DFT results

Experimentally, PtP2 (Pa-3) has a volume of 15.40 Å³/atom (diffraction). LDA gives pyrite-type PtP₂ (#205) an average volume per atom of 15.2 A^3/atom. When C16H6F4N2O2 (P21/c) at ambient pressure is measured, the volume is 10.29 Å³/atom (100 K, diffraction). r²SCAN+D3(BJ) gives C₁₆H₆F₄N₂O₂ (#14) (at 6 gigapascals) an average volume per atom of 8.3 A^3/atom. r2SCAN predicts that ScAl4N5 (Immm) (-2.4% biaxial strain in the (001) plane) has an average volume per atom of 8.6 A^3/atom. PET-OMAD-S (machine-learned potential) predicts that RbAg3I6 (Cmmm) (at 6 GPa) has an average volume per atom of 29.6 A^3/atom. When SrHgGeSe4 (Ama2) at ambient pressure is measured, the volume is 27.61 Å³/atom (293 K, diffraction). r2SCAN predicts that SrHgGeSe4 (Ama2) (at 2 GPa) has an average volume per atom of 27.0 A^3/atom. EAM (force field) gives Ti3Co2Cu2Al (Pmm2) an average volume per atom of 14.4 A^3/atom. Experimentally, Cu3NbS4 (P-43m) has a volume of 20.80 Å³/atom (294 K, diffraction). HSE06 gives Cu₃NbS₄ (#121) an average volume per atom of 19.1 A^3/atom. PBEsol predicts that Ag₂SiS₃ (#9) has an average volume per atom of 20.4 A^3/atom. PBEsol predicts that Zr₆N (#162) has an average volume per atom of 19.9 A^3/atom. WC predicts that CdScPdNi (#216) has an average volume per atom of 15.8 A^3/atom. TM gives MgSn₃N₄ (#221) an average volume per atom of 12.7 A^3/atom. PBEsol gives Ni₄In₃Sn₂Sb (#156) ((0001) biaxial strain, ε = -2.4%) an average volume per atom of 17.9 A^3/atom. PBEsol gives IrRh₆In (#123) an average volume per atom of 14.2 A^3/atom. LDA gives LaYAl₂O₆ (#155) an average volume per atom of 10.2 A^3/atom. HSE06 gives W₂PtCo₂Si₄ (#156) an average volume per atom of 14.4 A^3/atom. Stillinger-Weber (force field) predicts that ordered Hg₀.₂₅Zn₀.₇₅S (#38) (Ima2 configuration) has an average volume per atom of 21.2 A^3/atom. r2SCAN predicts that ZnN6 (C2) (+2.4% biaxial strain in the (010) plane) has an average volume per atom of 14.3 A^3/atom. Measurements on U2TlSe6 (Immm) find a volume of 26.97 Å³/atom (100 K, diffraction). PBEsol predicts that U₂TlSe₆ (#71) has an average volume per atom of 25.5 A^3/atom. Measurements on C7H3IN4 (P21) at ambient pressure find a volume of 13.22 Å³/atom (100 K, diffraction). PET-MAD-S 1.6+D3(BJ) (machine-learned potential) gives C₇H₃IN₄ (#4) (at 1.5 gigapascals) an average volume per atom of 12.0 A^3/atom. vdW-DF-cx predicts that PtZn3 (I4/mmm) has an average volume per atom of 13.9 A^3/atom. In experiments on LaGaO3 (R-3c), the volume is 11.91 Å³/atom (diffraction). HSE06 predicts that rhombohedral LaGaO₃ has an average volume per atom of 11.8 A^3/atom. r²SCAN+D3(BJ) gives Cu₂V₂Se₃S₃ (#6) (-1.5% axial strain in the [001] direction) an average volume per atom of 17.7 A^3/atom. PET-OMAD-S (machine-learned potential) predicts that Cd₂Zn₂STe₃ (#160) has an average volume per atom of 28.7 A^3/atom. Experimentally, LaAlSi2 (P-3m1) has a volume of 21.80 Å³/atom (diffraction). PBEsol gives LaAlSi₂ (#164) an average volume per atom of 21.1 A^3/atom. Measurements on NaNbO3 (Pbcm) find a volume of 11.89 Å³/atom (diffraction). SevenNet-0 (machine-learned potential) gives NaNbO₃ (#99) an average volume per atom of 13.2 A^3/atom. PBEsol predicts that WMnFeGa (#93) (at 15 gigapascals) has an average volume per atom of 11.7 A^3/atom. PBEsol gives ordered Cd₀.₈Hg₀.₂O (#87) an average volume per atom of 13.3 A^3/atom. When C10H6Cl2N2S2 (P-1) at ambient pressure is measured, the volume is 12.72 Å³/atom (153 K, diffraction). rVV10 predicts that C10H6Cl2N2S2 (P-1) (at 4 GPa) has an average volume per atom of 10.5 A^3/atom. PET-OMat-S+D3(BJ) (machine-learned potential) gives K₂CeAg₂S₄ (#12) (-3% axial strain in the [001] direction) an average volume per atom of 23.3 A^3/atom. When S (Fddd) is measured, the volume is 25.76 Å³/atom (298 K, diffraction). r²SCAN+D3(BJ) predicts that S (#139) has an average volume per atom of 22.1 A^3/atom. WC predicts that L12 TiAl3 (Pm-3m) (+0.75% biaxial strain in the (001) plane) has an average volume per atom of 15.5 A^3/atom. PET-OMAD-S (machine-learned potential) gives In₅Al₂As₃Sb₄ (#160) an average volume per atom of 30.2 A^3/atom.